formula; space group; system; functional; remark; result; experiment
Y2Sc2Se3S; Pm; -2% biaxial strain in the (001) plane; PBEsol; -; "density of states within about 0.2 eV of the Fermi level 0.265 states/eV per atom; energy relative to the unstrained cell 7.637 meV/atom; mean in-plane stress, positive in tension -2.980 GPa"; -
I6 Na1 Rb2 Rh1; P-3m1, #164; -; PBEsol; -; "elastic constant C33 12.90 GPa; elastic constant C44 1.59 GPa; highest zone-centre vibration of the computed cell 209.4 cm⁻¹; Poisson's ratio (Hill average) 0.295; longitudinal speed of sound in a polycrystal 1.735 km/s; transverse speed of sound in a polycrystal 0.935 km/s"; -
As1 Mg2 P3; C2, #5; -; r2SCAN; -; volume 22.2 Å³ per atom; -
Cu1 Ni2 Si1; P4/mmm, #123; -; HSE06; -; density of states within about 0.4 eV of the Fermi level 0.320 states/eV per atom; -
Mg2 Pb1 S3; P-3m1, #164; -; rMGGAC; -; electron effective mass 0.46 electron masses; -
Ag1 Al1 Cd2 Te4; I-42m, #121; +1.5% biaxial strain parallel to (001); PET-OMAD-S (machine-learned potential); -; "energy relative to the unstrained cell 1.913 meV/atom; mean in-plane stress, positive in tension 0.613 GPa"; -
manganese ditelluride; P-3m1, #164; keeping the VTe2 lattice; HISS; -; magnetic moment 1.03 μB per atom; -
AgZnVSO3; P1; -; BLYP; doubtful: it includes the strain energy of another functional's geometry; formation energy -1.51 eV per atom; -
SrTaNO2; P4mm; on the lattice of BaTaNO2; SCAN; -; computed smallest direct gap 2.057 eV; unstrained SrTaNO2 (tetragonal perovskite, I4/mcm): band gap 2.1 eV (powder, diffuse reflectance)
Sr2Sc2O5; C2/m; at 2.5 GPa; r2SCAN; -; static dielectric constant 15.5; -
Hf1 S1 Se5 Sn2; P3m1, #156; -; r2SCAN+rVV10; -; electron effective mass 0.42 electron masses; -
B19 TiPt; -; -; LDA; -; "density of states within about 0.2 eV of the Fermi level 1.006 states/eV per atom; mean Fermi velocity 3.439 10⁵ m/s"; -
HfTi2AlB; P4/mmm; -; MS-B86bl; -; density of states within about 0.2 eV of the Fermi level 0.559 states/eV per atom; -
Au2 Cd1 Se1 Sn1 Te3; Cm, #8; -; PET-OMAD-S (machine-learned potential); -; formation energy -0.11 eV per atom; -
SnCd4Se5; I-4; +2% biaxial strain in the (001) plane; r2SCAN+rVV10+SOC; -; "energy relative to the unstrained cell 1.966 meV/atom; mean in-plane stress, positive in tension 0.511 GPa"; -
L12 Pt3Ni; Pm-3m; -; HSE06; doubtful; magnetic moment 0.67 μB per atom; -